Nb3Ir (space group Pm-3n), substitutional Ni impurity at the Ir site (NiIr), 1 out of 8 by HSE06 => ΔE_sub 2.2 eV
Fe2AlB2(1 0 0) slab (space group P4/mbm), t_film = 8.3 Å by HISS => calculated band gap 0.0 eV; vs experiment: bulk Fe2AlB2 (Cmmm): band gap 0 eV (metallic, no gap)
Pb4SnS2Se3 (space group Cm) by PBEsol (remark: doubtful: it relaxed to a cell whose proportions differ from the given one's by over 8%) => bulk modulus B0 56 GPa
ordered Ba0.5Ca0.5O (space group P4/mmm) by r2SCAN+rVV10 (remark: doubtful: it includes the strain energy of another functional's geometry) => E_mix (ref. BaO and CaO, both Fm-3m) 202.1 meV atom⁻¹
Pb3CdSn2S6 (space group P-1), substitutional Bi impurity at the Pb site (BiPb) (site 1 of 2), 1 out of 9 by mTASK => calculated largest energy gap near the Fermi level 1.185 eV, calculated HOMO-LUMO energy gap ΔEHL 0.000 eV
Cd6S5Se (space group Cm), neutral S vacancy (VS) (site 2 of 5), 36 atoms per supercell by HSE06@PBE => calculated largest energy gap near the Fermi level 2.394 eV, calculated HOMO-LUMO energy gap ΔEHL 2.394 eV
BeSnPAs (space group I212121), substitutional Nb impurity at the Sn site (NbSn), 1 out of 8 by PBEsol => ΔE_sub 1.3 eV
SrMgAu2Ga2 (space group C2/m) by r²SCAN => volume per atom 21 A^3/atom
SrMgZnGa2 (space group I-4m2) by HSE12s => DOS near EF (about ±0.2 eV) 0.355 states/eV per atom
TaNbGe (space group Pnma), (001) surface, 8.4 Å film by HSE06 => calculated band gap 0.0 eV
Hf2V3Rh (space group R-3m), neutral V vacancy, 24-atom cell by r²SCAN => DOS near EF (about ±0.4 eV) 0.977 states/eV per atom
WMn2Si (space group P4/mmm), neutral Si vacancy (VSi), 32 atoms per supercell by r²SCAN => mean radial displacement of the defect's first coordination shell (positive outward) -0.015 angstrom, largest host-atom relaxation distance 0.036 angstrom
ordered AgTe0.5S0.5 (space group Cmc21) by LDA => DOS near EF (about ±0.2 eV) 0.140 states/eV per atom
Y3SnTe2 (space group C2/c), Se substituting for Te (site 2 of 2), 1 in 12 by GAM (remark: doubtful: it includes the strain energy of another functional's geometry) => ΔE_sub -0.7 eV
PtPd3Ni4 (space group I4/mmm) by PBEsol => lowest q = 0 optical phonon frequency ν_opt (minus sign if imaginary) 103.4 1/cm
Ni6AlTe2 (space group Cm), neutral Te vacancy (VTe) (8-fold site), 36 atoms per supercell by LDA => DOS near EF (about ±0.4 eV) 0.926 states/eV per atom
Co2FeSi (space group Fm-3m), substitutional Sb impurity at the Co site (SbCo), 1 out of 16 by N12 (remark: doubtful: it includes the strain energy of another functional's geometry) => ΔE_sub 3.7 eV
YAgZrS4 (space group Imma), Bi substituting for S (next to 1 Ag, 2 Y and 1 Zr), 1 in 16 by LDA (remark: doubtful: it includes the strain energy of another functional's geometry) => ΔE_sub 3.8 eV
Rh7Ni2(10-10) slab (space group P-31m), t_film = 7.9 Å by vdW-DF-C09 => DOS near EF (about ±0.2 eV) 1.862 states/eV per atom, spin polarization near EF -2.91 %, maximum site-projected spin moment 0.539 μB
HgZn5Se3Te3 (space group Cm), substitutional Bi impurity at the Te site (BiTe) (site 2 of 3), 1 out of 9 by HSE06 => calculated largest energy gap near the Fermi level 0.699 eV, calculated HOMO-LUMO energy gap ΔEHL 0.000 eV
HfTiAu8Zn6 (space group Cmmm) by MACE-MPA-0 (machine-learned potential) => formation enthalpy -0.3 eV/atom
W3Si5C8 (space group Pm), substitutional P impurity at the C site (PC) (site 7 of 8), 1 out of 16 by HSE06 (remark: doubtful: the cell isn't fully relaxed) => ΔE_sub -0.3 eV
ordered Mg0.375Cd0.625Te (space group Pm), substitutional Bi impurity at the Te site (BiTe) (site 4 of 8), 1 out of 16 by r2SCAN+rVV10 (remark: doubtful: the moment doesn't fit the electron count, so bands are partly filled on this k-mesh) => calculated largest energy gap near the Fermi level 1.007 eV, calculated HOMO-LUMO energy gap ΔEHL 0.000 eV
FrAsH (space group C2/m), neutral H vacancy (VH), 36-atom cell, chemical potentials of the pure elements by HSE06 (remark: doubtful: it includes the strain energy of another functional's geometry) => ΔEf 0.5 eV
YWN3 (space group Cmcm), neutral W self-interstitial (W_i), 30-atom cell, chemical potentials of the pure elements by TM (remark: doubtful: it includes the strain energy of another functional's geometry) => ΔEf 4.6 eV
CaMg2InO (space group P4/mmm) by r²SCAN => ρ_calc 3.928 g/cm³, average distance from each atom to its closest neighbor 2.423 angstrom, a-axis length 4.408 angstrom, lattice parameter c 4.775 angstrom, mean Ca–neighbor distance (2 nearest neighbors) 2.387 angstrom, mean Mg–neighbor distance (2 nearest neighbors) 2.204 angstrom
Ti2Ni(1 0 0) slab (space group I4/mmm), t_film = 13.4 Å by r²SCAN => DOS near EF (about ±0.2 eV) 0.876 states/eV per atom
BaAuAgGe2 (space group I-4m2) by PET-MAD-S 1.6 (machine-learned potential) => elastic stiffness constant C44 41.80 GPa, ν (Hill average) 0.290, polycrystalline P-wave velocity 3.583 km s⁻¹, polycrystalline transverse sound velocity 1.948 km s⁻¹, θD from elastic constants 228.8 K
MoMnGaC(11-20) slab (space group P-3m1), t_film = 5.9 Å by r²SCAN => WF 4.0 eV
MnCo3Se4 (space group P-43m), neutral Se on the Co site (SeCo), 32 atoms per supercell by r²SCAN => mean radial displacement of the defect's first coordination shell (positive outward) 0.417 angstrom, largest host-atom relaxation distance 0.419 angstrom
YNi2Ga (space group R-3m) by PBEsol => formation enthalpy -0.6 eV/atom
ScAgAs2, thin (101)-oriented layer, about 11 Å thick, orientation given in the ordered crystal's axes, with lithium in place of the outermost silver by PBEsol => WF 3.2 eV